Crystal; Space group; Case; Theory; Calculated smallest direct gap [eV]; measured
ordered Cd0.25Zn0.75S; P3m1; (0001)-plane biaxial strain: +2%; TPSS; 1.848; Cd0.25Zn0.75S (alloy, P63mc): band gap 3.2 eV (film, optical absorption)
GaAl2As3; Imm2; -1.2% [100] uniaxial strain; optB88-vdW; 1.348; -
Zr2SnPtS8; C2/m; (100) plane strained biaxially by +2.4%, remaining dimensions unchanged; GFN1-xTB (tight binding); 0.564; -
Ge3N4; P31c; -; r²SCAN; 2.757; -